Formula, Space group, System, expt., Functional, Result
cubic Li₂Eu₃Ni₆, Im3̄m, -, -, PBE+U, cell parameter a 9.020 Å
orthorhombic Cs₂Pb₂ClBr₅, Fmm2, -0.8% biaxial strain in the (010) plane, -, DFT-PBEsol, cell parameter a 11.08 Å; unit cell dimension b 11.95 Å; c 11.39 Å; calculated density 4.912 g/cm³; average nearest-neighbor distance 3.027 Å; minimum distance from Br to its nearest neighbors 2.947 Å
tetragonal Hf₂TiO₆, I4/mmm, at 12 GPa, -, DFT-PBEsol, cell parameter a 3.452 Å; c 14.65 Å; calculated density 9.532 g/cm³; average nearest-neighbor distance 2.104 Å; minimum distance from Ti to its nearest neighbors 2.085 Å; largest Ti–ligand distance in the first coordination shell 2.085 Å
orthorhombic Li₂GeO₃, Cmc2₁, -0.5% biaxial strain in the (010) plane, "Li2GeO3 (Cmc21): a = 9.634, b = 5.481, c = 4.843 Å (diffraction, on the paper's own axes); unstrained Li2GeO3 (orthorhombic, Cmc21): density 3.53 g/cm³", DFT-PBE, cell parameter a 9.643 Å; unit cell dimension b 5.547 Å; c 4.907 Å; calculated density 3.404 g/cm³; average nearest-neighbor distance 1.823 Å; minimum distance from O to its nearest neighbors 1.735 Å
tetragonal CuO, P4₂/mmc, at 4 GPa, CuO (C2/c) at ambient pressure: density 6.45 g/cm³ (298 K), DFT-PBE, cell parameter a 2.911 Å; c 5.153 Å; calculated density 6.050 g/cm³; average nearest-neighbor distance 1.944 Å; minimum distance from Cu to its nearest neighbors 1.944 Å; largest Cu–ligand distance in the first coordination shell 1.944 Å
monoclinic In₄Ga₃AlN₈, Pm, -1% biaxial strain in the (001) plane, -, DFT-PBE, cell parameter a 7.927 Å; unit cell dimension b 3.336 Å; c 8.165 Å; calculated density 6.222 g/cm³; average nearest-neighbor distance 2.012 Å; minimum distance from Al to its nearest neighbors 1.896 Å
tetragonal BaSrNb₂O₆, P4/mmm, -, -, DFT-r2SCAN, cell parameter a 4.069 Å; c 8.135 Å; calculated density 6.247 g/cm³; average nearest-neighbor distance 2.193 Å; minimum distance from Nb to its nearest neighbors 2.004 Å; largest Nb–ligand distance in the first coordination shell 2.064 Å
hexagonal BN, -, at 1.5 GPa, "BN (hexagonal B12, P63/mmc) at ambient pressure: a = 2.52, c = 6.7 Å; BN (hexagonal, P63/mmc) at ambient pressure: density 2.25 g/cm³ (theoretical)", r2SCAN+rVV10, cell parameter a 2.498 Å; c 6.335 Å; calculated density 2.408 g/cm³; average nearest-neighbor distance 1.442 Å; minimum distance from N to its nearest neighbors 1.442 Å; largest N–ligand distance in the first coordination shell 1.442 Å